Sr4ZrRu3O12 in P2_1/c
functional: r2SCAN
volume: 12.5 Å³/atom

RbNb2O4 in Cmm2
functional: r2SCAN
max. atomic moment: 0.13 Bohr magnetons
spontaneous magnetization: 0.05 T
abs((N_↑ − N_↓)/(N_↑ + N_↓)) at EF: 67 %
energetic preference for ferromagnetism over the lowest-lying alternative ordering: 11.8 meV per magnetic atom

FeZrO3 in R-3
functional: r2SCAN+rVV10
average voltage vs. Li down to 0.05 V: 1.01 V
lithium storage capacity with a lower cutoff voltage of 0.05 V: 550 mAh/g
ΔV/V (Li half-cell, discharged to 0.05 V): 52 %

TiNbC2 in I41/amd
functional: r2SCAN
volume: 10.7 Å³/atom

NbSiP in P4/nmm
functional: PBE
E_f: -0.69 eV atom⁻¹

Ta5OsSi3 in P63/mcm
functional: r2SCAN
magnetic moment: 0.00 μB/atom

FePCl8 in Pbcm
functional: r2SCAN+U+rVV10
max. atomic moment: 3.89 Bohr magnetons
spontaneous magnetization: 0.00 T
energetic preference for ferromagnetism over the lowest-lying alternative ordering: -2 meV per magnetic atom

Eu2O3 in C2/m
functional: the Hubbard-I limit (on PBEsol, with multiplets scaled to measurement)
ECT (VB → 4f): 3.3 eV
lanthanide valence in the Hubbard-I approximation: 3

K2Zn3Si2Se8 in C2
functional: r2SCAN+rVV10
calculated electronic band gap: 1.95 eV

NiTi2S4 in C2/m
functional: r2SCAN
mass density: 4.12 g/cm^3
energy above the convex hull of competing phases: 8 meV per atom
crystal binding energy relative to isolated atoms: 5.03 eV atom⁻¹
density of states at the Fermi energy: 0.32 per eV per atom

rutile FeO2
functional: r2SCAN
calculated Eg (direct): 1.21 eV

KOsCl6 in F-43m
functional: r2SCAN+rVV10
volume: 28.2 Å³/atom

CsLaCd3Te5 in R3m
functional: r2SCAN
volume: 38.6 Å³/atom

Tl2PbHgF6 in R3
functional: r2SCAN+rVV10
calculated Eg (direct): 3.03 eV

Ba4TiSiO8 in F222
functional: r2SCAN
E_f: -2.77 eV atom⁻¹

Mn5Ge3 in P6_3/mcm
functional: r2SCAN
max. atomic moment: 3.45 Bohr magnetons
spontaneous magnetization: 1.60 T
abs((N_↑ − N_↓)/(N_↑ + N_↓)) at EF: 8 %
energetic preference for ferromagnetism over the lowest-lying alternative ordering: 14 meV per magnetic atom
experiment: ordered moment = 2.6 μB (hexagonal D8_8 Mn5Si3-type, for Mn, magnetometry), saturation magnetisation = 1.343 T (bulk material)

HfTi2Cr3Ge3 in Pnma
functional: PBEsol+DMFT at 600 K with a fixed double counting, paramagnetic
band gap of the paramagnetic state from DMFT: 0.0 eV
DMFT quasiparticle mass enhancement m*/mb: 1.9
Sommerfeld coefficient γ per formula unit from DMFT: 38.8 mJ/(mol K²)
instantaneous local moment from dynamical mean-field theory: 2.42 Bohr magnetons
long-time local moment from DMFT: 1.2 Bohr magnetons

VOF in Ama2
functional: r2SCAN+rVV10
max. atomic moment: 1.57 Bohr magnetons
spontaneous magnetization: 0.72 T
abs((N_↑ − N_↓)/(N_↑ + N_↓)) at EF: 100 %
energetic preference for ferromagnetism over the lowest-lying alternative ordering: 54 meV per magnetic atom

Pt2SBr2 in I-4m2
functional: HSE06+D3
calculated Eg (direct): 2.65 eV
mass density: 8.72 g/cm^3

Ba2CrTaO6 in Fm-3m
functional: r2SCAN
spontaneous magnetization: 0.00 T

Li2MnOS in P4/mmm
functional: r2SCAN
E_f: -1.66 eV atom⁻¹

CdHfF6 in Fm-3m
functional: HSE06
calculated electronic band gap: 8.01 eV

LiGaSe2 in Pna21
functional: PBE
mass density: 4.04 g/cm^3
energy above the convex hull of competing phases: -72 meV per atom
crystal binding energy relative to isolated atoms: 3.28 eV atom⁻¹
experiment: density = 4.24 g/cm³ (single crystal, calculated from X-ray cell)

Na3BiZn2O6 in C2/m
functional: r2SCAN
mass density: 6.04 g/cm^3
energy above the convex hull of competing phases: 2 meV per atom
crystal binding energy relative to isolated atoms: 3.69 eV atom⁻¹